W3ZrSi2Ge2 (No. 25) by PBEsol => density 11.12 g/cm^3, average nearest-neighbor distance 2.586 Å, unit-cell edge length a 3.112 Å, unit-cell edge length b 7.757 Å, unit-cell parameter c 5.220 Å, mean distance d_avg of the 12 nearest atoms from the W site 2.832 Å
TiNb4CN4 (C2/m), +3% uniaxial strain along [100], other dimensions held by r2SCAN => computed electronic band gap 0.00 eV
neodymium iron oxide NdFeO3 (No. 221), at 15 GPa by rigid-ion Morse (force field) (remark: not the ground state) => volume 11.1 Å³/atom; vs measured: NdFeO3 (Pnma) at ambient pressure: volume = 11.82 Å³/atom (293 K, diffraction)
tantalum niobium nitride TaNbN2 (No. 174) by PET-OMat-S (machine-learned potential) => lowest optical-branch frequency at the BZ center (negative for an imaginary mode) 157.6 1/cm
MgSnGe2N4 (No. 8), +2.4% biaxial strain in the (001) plane, other dimensions held by PBEsol => total energy per atom referenced to zero strain 10.80 meV/atom, mean in-plane stress σ_∥ (positive = tensile) 5.334 GPa
scandium aluminum nitride Sc3Al2N5 (No. 166), +2.4% biaxial strain in the (0001) plane by PBE => conduction-band effective mass 0.35 m₀
Hf3Si3N8 (Imm2), at 16 GPa by r2SCAN => maximum first-shell bond length around hafnium 2.191 Å, ΔV/V_0 -6.243 %
zirconium tantalum tungsten carbide ZrTa3WC5 (No. 8), -0.75% biaxial strain in the (010) plane by PBEsol => density of states within about 0.2 eV of the Fermi energy 0.324 states/eV per atom, total energy per atom referenced to zero strain 2.632 meV/atom, mean in-plane stress σ_∥ (positive = tensile) -5.047 GPa
lead titanium tin oxide Pb2TiSnO6 (No. 107) by LDA (remark: doubtful: it includes the strain energy of another functional's geometry) => formation energy per atom -2.15 eV atom⁻¹
WZ InP by PBE+rVV10L => conduction-band effective mass 0.05 m₀; vs measured: InP (P63mc): electron mass = 0.078 m_e (nanostructure, along c, magneto-photoluminescence up to 29 T)
HfZr3S2Se6 (Pm) by PBE+D3(BJ) => computed electronic band gap 0.21 eV
BaTaO3 (Pm-3m), -3% biaxial strain in the (001) plane by PET-OMat-S (machine-learned potential) => volume 13.5 Å³/atom